First-principles data

neodymium dihydroxychloride [P2$_1$/m]
functional: r2SCAN meta-GGA
K$_0$: 60 GPa

Fe(CO$_3$)$_2$ [P$\bar{3}$]
functional: r²SCAN+U+rVV10
K$_0$: 42 GPa

BaNiN3 [C2/m]
functional: r2SCAN meta-GGA
K$_0$: 37 GPa

SrTa$_2$S$_6$ [C2/m]
functional: r²SCAN+rVV10
K$_0$: 48 GPa

Au7P10I [P-31m]
functional: r2SCAN meta-GGA
K$_0$: 92 GPa

Cs4PtP2S8 [P-1]
functional: r²SCAN+rVV10
K$_0$: 16 GPa

CaLa$_3$Au$_4$ [I4/mmm]
functional: r2SCAN meta-GGA
K$_0$: 68 GPa

Mg$_4$PdAu$_2$ [R$\bar{3}$m]
functional: r2SCAN meta-GGA
K$_0$: 79 GPa

Sn$_2$B$_2$O$_5$ [P1]
functional: r2SCAN meta-GGA
K$_0$: 51 GPa

CoAuS2 [R-3m]
functional: r2SCAN meta-GGA
K$_0$: 117 GPa

Zr$_6$C$_2$O$_3$N [C2/m]
functional: r2SCAN meta-GGA
K$_0$: 214 GPa

BaAg$_2$In [P6$_3$/mmc]
functional: r2SCAN meta-GGA
K$_0$: 40 GPa

ZrNi$_5$P [P4/mmm]
functional: r2SCAN meta-GGA
K$_0$: 191 GPa

SrV2O4 [Pmmn]
functional: r²SCAN+U
K$_0$: 126 GPa

zinc titanium nitride [Pna2$_1$]
functional: r2SCAN meta-GGA
K$_0$: 171 GPa

ZnBeSi$_2$N$_4$ [I$\bar{4}$]
functional: r2SCAN meta-GGA
K$_0$: 224 GPa

FeZnSb$_2$ [P$\bar{3}$m1]
functional: r2SCAN meta-GGA
K$_0$: 66 GPa

ZrIrCu [Cmcm]
functional: r2SCAN meta-GGA
K$_0$: 186 GPa

calcium metastannate [P2$_1$/c]
functional: r2SCAN meta-GGA
K$_0$: 129 GPa
observed: CaSnO3 (Pnma): bulk modulus = 166 GPa (powder, ultrasonic interferometry)

Na3Bi [Fm-3m]
functional: r²SCAN+rVV10
K$_0$: 22 GPa

orthorhombic Bi2CuSnSe5 [Cmc21]
functional: r²SCAN+rVV10
K$_0$: 37 GPa

La$_6$RuIr$_2$Au [R3]
functional: r2SCAN meta-GGA
K$_0$: 44 GPa

Sc$_5$Pt$_4$Au [P4/mmm]
functional: r2SCAN meta-GGA
K$_0$: 143 GPa

La$_2$ScRhO$_6$ [P2$_1$/c]
functional: r2SCAN meta-GGA
K$_0$: 179 GPa